Simulation summary

Compound, Symmetry, Case, Method, Result, experimental value
monoclinic Ca3NBr3, "P21/m, no. 11", -, r²SCAN, E_form -1.90 eV/atom, -
BeGeP2, I-42d, (001) surface, r²SCAN+rVV10, γ_surf 1.42 J m⁻², -
orthorhombic Ag7CuCr8Hf8S32, "Fmm2, no. 42", -, r²SCAN, density ρ 5.42 g/cm^3; formation energy ΔEcp relative to the most competing phases 5 meV/atom; cohesive energy (E_coh) 4.72 eV/atom, -
CuHg2AlS4, I-4, -, HSE, E_form -0.61 eV/atom, -
monoclinic ZnZrNb2O8, "C2/c, no. 15", -, r²SCAN+rVV10, net magnetization 0.00 Bohr magnetons per atom, -
antiferrodistortive SrTiO3, -, -, r²SCAN, electronic dielectric permittivity εel (r2SCAN meta-GGA) 5.65, "SrTiO3 (cubic perovskite, Pm-3m): electronic permittivity = 5.1 (single crystal, ellipsometry)"
L12 ScGa3, Pm-3m, -, LDA, net magnetization 0.00 Bohr magnetons per atom, -
CsCl-type FeCo(110), -, -, "BEEF-vdW, on RPBE's structures", energy of adsorption Ead of oxygen at the BEEF-vdW level -0.63 eV, -
orthorhombic Sc11Ga20TcO48, "F222, no. 22", -, r²SCAN, density ρ 5.33 g/cm^3; formation energy ΔEcp relative to the most competing phases 74 meV/atom; cohesive energy (E_coh) 5.65 eV/atom, -
cubic Ba2ZnTeO6(111), "Fm-3m, no. 225", -, r²SCAN, valence band maximum below the vacuum level 4.73 eV, -
Sr2Pd3Sb3, Immm, (001) surface, the study of adsorption in HSE06 (starting from r²SCAN's structures), CO adsorption energy (HSE06) -0.37 eV, -
orthorhombic PbZrO4, "P21212, no. 18", -, r²SCAN, computed bandgap energy 1.80 eV, -
RaMo(AsO4)2, C2/m, -, r²SCAN+U, V/N 15.6 Å^3/atom, -
tetragonal Sr2NiScPO3, "P4/nmm, no. 129", -, r²SCAN, shear modulus of elasticity 56 GPa; modulus of elasticity in tension 141 GPa, -
tetragonal CeAu2Al2, "P4/nmm, no. 129", -, r²SCAN, net magnetization 0.00 Bohr magnetons per atom, -
tetragonal ZrNbSn, "I4/mmm, no. 139", -, r²SCAN, density ρ 7.89 g/cm^3; formation energy ΔEcp relative to the most competing phases -10 meV/atom; cohesive energy (E_coh) 5.59 eV/atom; DOS at EF 0.50 per eV per atom, -
trigonal Pt2Ga3, "P-3m1, no. 164", -, r²SCAN, minimum swap energy ΔE_swap over pairs of unlike atoms 1.69 eV, -
In6Se7, P21/m, -, HSE, computed min. direct gap 0.32 eV; computed E_gap with SO coupling 0.31 eV, "smallest direct gap = 0.81 eV (20 K, microthermoreflectance), band gap = 0.73 eV (300 K, microtransmittance)"
SrSn2O3, Pcca, gap: HSE06, "the Bethe-Salpeter equation (on r²SCAN's bands, from HSE06's gap)", energy of the lowest optically active exciton (with Eg from HSE06) 2.70 eV, -
tetragonal LuAg8Mg16Ga7Te32(100), "I-42m, no. 121", -, r²SCAN, γ_surf 0.87 J m⁻², -
orthorhombic CaMgO2, "Pmmn, no. 59", -, r²SCAN, V/N 11.6 Å^3/atom, -
PrZnSbO, P4/nmm, -, r²SCAN, V/N 21.2 Å^3/atom, -
Ba2PdO3, Immm, -, r²SCAN+rVV10, particle elongation (Gibbs–Wulff construction) 1.07; flatness of the crystal's equilibrium form 1.39; area fraction of the dominant facet family in the Wulff shape 42 %; area-weighted mean surface energy from the Wulff construction 0.90 J m⁻²; nanoparticle formation energy (size 5 nm) -2.128 eV/atom; Wadell sphericity of the Wulff polyhedron 0.871, -
monoclinic BaMn2Si2O7, "C2/c, no. 15", -, r²SCAN+U, computed min. direct gap 3.22 eV, -